Measurements on MgGeN2 (Pna21) find a band gap of 4.28 eV (film, optical transmittance). With PBE0@PBE, we obtain for MgGeN<sub>2</sub> (space group R3m) (+0.8% biaxial strain in the (0001) plane) a calculated smallest direct gap of 2.043 eV.
Calculations on Zn<sub>5</sub>SSe<sub>3</sub>Te (space group Imm2) (+3% biaxial strain in the (001) plane) with LDA yield a mean atomic volume of 23.0 Å3/atom.
With PBEsol, we obtain for CoNiAl<sub>2</sub> (space group Pmn2<sub>1</sub>) an E<sub>form</sub> of -0.32 eV atom⁻¹.
With PBEsol, we obtain for delafossite CuInO<sub>2</sub> (+1% biaxial strain in the (10-10) plane) (remark: doubtful: the gap is so narrow that the bands may be inverted) a CBM effective mass of 0.48 m0.
With PBEsol, we obtain for TaAsO (space group P2<sub>1</sub>/c) a ⟨d<sub>NN</sub>⟩ (As site, 4-fold coordination) of 2.687 Å.
Calculations on Hf2ZrO6 (space group P-3m1) with optB88-vdW yield a CBM effective mass of 0.97 m0.
Calculations on a 2D form of VSeTe (+0.5% biaxial strain in its plane) with PBEsol yield a highest spin moment of any atom of 1.017 Bohr magnetons.
Calculations on ordered W<sub>0.75</sub>Mo<sub>0.25</sub>O<sub>3</sub> (space group P4mm) (at 16 GPa) with PBEsol (remark: doubtful) yield a shortest Mo nearest-neighbour distance of 1.696 Å.
With MACE-MPA-0 (machine-learned potential), we obtain for AuAg<sub>3</sub>In<sub>2</sub> (space group P-6m2) (+1.2% biaxial strain in the (0001) plane) a mean atomic volume of 20.1 Å3/atom.
In experiments on Nb (Im-3m), the volume is 18.07 Å³/atom (diffraction). With PBE, we obtain for Nb a mean atomic volume of 18.0 Å3/atom.
Calculations on a 2D form of TaSe<sub>2</sub> with PBE yield an average DOS within approximately ±0.2 eV of the Fermi level of 0.599 states/eV per atom.
In the lab, Ga1.5Al0.5O3 (alloy, monoclinic beta, C2/m) shows a band gap of 5.15 eV (film, XPS energy loss onset). With optB88-vdW, we obtain for ordered Ga<sub>1.5</sub>Al<sub>0.5</sub>O<sub>3</sub> (space group R3) (+2.4% uniaxial strain along [1-100]) a calculated band gap of 3.19 eV.
With PBEsol, we obtain for CoAu<sub>2</sub>CdZn<sub>4</sub> (space group R-3m) a mean atomic volume of 14.8 Å3/atom.
Calculations on CaMgHf₂P₄ (space group #123) (+4.5% [110]/[001] shear strain) with PBE yield a calculated band gap of 0.00 eV.
With PBE, we obtain for NaBaZrBiO<sub>6</sub> (space group F-43m) a mean atomic volume of 14.9 Å3/atom.
With HSE06, we obtain for trigonal Sb<sub>4</sub>GeTe<sub>7</sub> a calculated smallest direct gap of 0.501 eV.
In experiments on unstrained FeS (NiAs type, P63/mmc), the ordered moment is 4 μB (for Fe). With PBE+D2, we obtain for NiAs-type FeS (space group P63/mmc) (on the lattice of FeSe) an average DOS within approximately ±0.2 eV of the Fermi level of 1.258 states/eV per atom, a DOS spin polarization near E<sub>F</sub> of -43.89 % and a highest spin moment of any atom of 2.724 Bohr magnetons.
Calculations on Zn<sub>3</sub>Ge<sub>3</sub>P<sub>4</sub>F<sub>4</sub> (space group Imm2) (at 3 GPa) with PBE yield a calculated band gap of 0.00 eV.
With MS2, we obtain for HfZrN2 (space group P-6m2) (P-6m2 order with 50% unlike pairs) (remark: doubtful: it includes the strain energy of another functional's geometry) a total energy minus that of the P-6m2 configuration in which 17% of pairs are unlike of -1.936 meV atom⁻¹.
Calculations on TlInP<sub>2</sub> (space group R3m) (+2% biaxial strain in the (11-20) plane, other dimensions held) with PBE yield a minimum optical phonon frequency ω<sub>min</sub> at the Γ point (imaginary modes negative) of 45.16 cm⁻¹.
With EAM (force field), we obtain for AuCu I (+2% biaxial strain in the (001) plane, other dimensions held) (remark: doubtful: it relaxed to a cell whose proportions differ from the given one's by over 8%) a minimum optical phonon frequency ω<sub>min</sub> at the Γ point (imaginary modes negative) of 131.3 cm⁻¹.
Calculations on a 2D form of Sb<sub>3</sub>InSe<sub>2</sub>Te<sub>4</sub> with PBE yield a mean nearest-neighbor separation of 2.920 Å, a height difference Δz between the highest and lowest atoms of 7.024 Å, a length of lattice vector a of 4.220 Å, a unit-cell edge length b of 7.345 Å and a ⟨d<sub>NN</sub>⟩ (In site, 6-fold coordination) of 2.947 Å.
Calculations on RbAsF<sub>6</sub> (space group R-3) with PBEsol yield a CBM effective mass of 0.92 m0.
Calculations on Ca6As2Cl3Br3 (space group P-4m2) with PBEsol yield a mean atomic volume of 27.6 Å3/atom.